First-principles data

Sr4AgAu3Bi4 [Cm] by r2SCAN => formation enthalpy -0.8 eV/atom
ordered Sn0.2Si0.3Ge0.5 [R3m] by LDA => volume 23 Å3/atom
TiNi2Cu [I-4m2] by LDA => volume 11 Å3/atom
MoGeAs [P3212] by HSE06 => formation enthalpy 0.1 eV/atom
Mn2Pt3 [I4/mmm] by PBEsol (remark: not the ground state; without LO-TO splitting) => highest Γ-point phonon frequency 260 cm⁻¹
TlInCd2F4Cl2 [I4mm], P = 1 GPa by PBEsol => lowest ω_opt(Γ) (< 0 if imaginary) 44.65 cm⁻¹
W3HfSe4Te4 [Pmm2] by HSE06 => computed band-gap energy 0.0 eV
VPtSi [Pnma] by PBEsol+SOC (remark: not the ground state) => DOS near EF (about ±0.4 eV) 0.751 states/eV per atom, maximum atom-resolved spin moment 0.817 Bohr magnetons, maximum absolute local orbital moment 0.023 Bohr magnetons
Fe3GaN [Pm-3m] by PET-OMAD-S (machine-learned potential) => incompressibility 249 GPa
Li2Ba2SbBi [P-6m2] by SevenNet-l3i5 (machine-learned potential) => Hill-averaged shear modulus GH 13.29 GPa, E_Hill 35.06 GPa, c11 52.53 GPa, c12 21.87 GPa, c13 26.58 GPa, c33 38.03 GPa
LiGaGe [F-43m] by HSE06 => volume 18 Å3/atom [experimental value: LiGaGe (P63mc): volume 17.07 Å³/atom (diffraction)]
Ca4Po3Te [Pm-3m], +1.2% biaxial strain in the (001) plane by AK13 => direction-averaged optical dielectric constant 5.942, directionally averaged long-wavelength refractive index 2.438
K2VMnF6 [Fm-3m] by LDA (remark: doubtful: it includes the strain energy of another functional's geometry) => formation enthalpy -2.8 eV/atom
MnAl [P4/mmm], P = 10 GPa by HSE06 => computed band-gap energy 0.0 eV
La2SbTe [R3m] by rSCAN => formation enthalpy -1.6 eV/atom
HfAs2O6F2 [P-3m1] by r²SCAN+D3(BJ) => lowest ω_opt(Γ) (< 0 if imaginary) -40.50 cm⁻¹